CsLaP4O12 (P21): theory against experiment

Volume: calculated: RPBE 17.64 Å³/atom; HSE06+D3 16.07 Å³/atom; vdW-DF-cx 16.38 Å³/atom; hybrid DFT (HSE06) 16.57 Å³/atom; rVV10 16.57 Å³/atom; DFT-PBE 16.98 Å³/atom; DFT (r2SCAN) 16.51 Å³/atom; HSEsol 16.22 Å³/atom; DFT-PBEsol 16.41 Å³/atom; revPBE+D3 16.62 Å³/atom; DFT (LDA) 15.78 Å³/atom; r²SCAN+D3 16.27 Å³/atom; PBE+D3 16.52 Å³/atom; PBE0 16.62 Å³/atom | lab: 16.23 Å³/atom (293 K, diffraction)